Computed values

Compound, Symmetry, System, Method, Result, experiment
ReB, P-6m2, -, r²SCAN, density 15.47 g/cm³; cohesive energy 7.18 eV/atom; states at Fermi level 0.263 per eV per atom, -
HfTaNbO₇, #1, without spin polarization, r2SCAN+rVV10, volume 10.1 Å³ per atom, -
CsAgSiCl₆, #113, -, r2SCAN+rVV10, density 3.12 g/cm³; energy above competing phases 18 meV/atom; cohesive energy 3.34 eV/atom, -
Rb2TiTaTe6, P2/c, -, PBEsol, formation energy -0.64 eV per atom, -
Sr₂OsO₅, #15, -, r²SCAN, largest atomic moment 0.78 μB; magnetisation 0.00 T; lead of parallel spins over the best other order -49 meV per magnetic atom, -
NaCa5Fe4O10, C2, -, r2SCAN+U, volume 12.0 Å³ per atom, -
BaHPO₄·H₂O, #4, -, r2SCAN+rVV10, volume 12.1 Å³ per atom, -
CeHg₂F₈, #121, -, r2SCAN+rVV10, bulk modulus 92 GPa, -
Tl₂MgO₄, #74, -, r²SCAN, formation energy -1.38 eV per atom, -
NiSiP, #198, -, PBE, formation energy -0.19 eV per atom, -
Li₃Mn₂O₅, #2, -, r2SCAN+U, largest atomic moment 3.26 μB; magnetisation 0.00 T; lead of parallel spins over the best other order -9.6 meV per magnetic atom, -
AgCd₂InSe₄, #31, -, HSE06, calculated band gap 1.29 eV, -
La₂MoO₆, #12, -, r²SCAN, magnetic moment 0.00 μB per atom, -
CuTe₂Cl, #14, -, PBE, volume 30.8 Å³ per atom, volume 27.39 Å³/atom (diffraction)
Ni₃CuN, #221, -, r²SCAN, bulk modulus 220 GPa, -
TlTe, P63/mmc, -, HSE06, calculated least direct gap 1.37 eV, -